HSE06+D3 gives monoclinic C26H12F2N2O4 (P21/c, monoclinic) (remark: doubtful: two programs disagree under rVV10) a lattice constant a of 15.88 Å and a lattice constant c of 7.125 Å. Measurements on C26H12F2N2O4 (P21/c) find a = 16.538, b = 8.393, c = 7.205 Å (single crystal, 295 K, single-crystal X-ray diffraction, on the paper's own axes).

DFT (PBEsol) gives rhombohedral CaWO4 (calcium tungstate) (R-3m, rhombohedral) a density of 7.198 g/cm³, a mean distance to the nearest neighbour of 2.028 Å, a lattice constant a of 3.640 Å, a lattice constant c of 17.37 Å and a mean distance from the W site to its 2 nearest neighbours of 1.867 Å. Experiment gives CaWO4 (I41/a) a density of 6.12 g/cm³ (293 K).